Simulation summary

## Ga2 Ir1 Sr2 [#12]
MACE-MPA-0 (machine-learned potential) results
bulk modulus: 38 GPa

## Ga1 N1 Nb3 [#63], (001) biaxial strain, ε = -0.8%
MACE-MPA-0 (machine-learned potential) results
energy relative to the unstrained cell: 1.881 meV/atom
mean in-plane stress, positive in tension: -2.698 GPa

## K2 O7 Pb1 Si2 Sr1 [#143]
r2SCAN results
mean electron effective mass: 3.52 electron masses

## Ga5As2Sb3 [I-4m2], +2.4% uniaxial strain along [110], other dimensions held
HSE06 results
mean distance to the nearest neighbour: 2.588 Å
shortest distance from Ga to its first shell of neighbours: 2.529 Å
longest distance from Ga to its first shell of neighbours: 2.648 Å

## HfO2 (hafnium(IV) oxide) [#141], at the lattice parameters of AmO2
HSE06 results
computed smallest direct gap: 5.624 eV
observed: unstrained HfO2 (monoclinic, P21/c): smallest direct gap 5.61 eV (powder, 300 K, diffuse reflectance)

## Al2 Cu4 Ni1 [#166], +1.6% strain applied along the [11-20] axis
PBEsol results
volume: 12 Å³ per atom

## L21 FeCo2Ga, at 6 gigapascals
v2-sregTM results
net magnetic moment: 1.3 μB per atom
observed: FeCo2Ga (Fm-3m) at ambient pressure: saturation moment per atom 1.29 μB

## C22H15F2O6P [#1]
PBEsol+D3(BJ) results
remark: doubtful: it includes the strain energy of another functional's geometry
formation energy: -0.3 eV per atom